Cs3In2Cl9 (R-3c): calculated and measured properties

Volume: calculated: r²SCAN+rVV10 29.65 Å³/atom; HSE06 32.98 Å³/atom | lab: 30.47 Å³/atom (diffraction)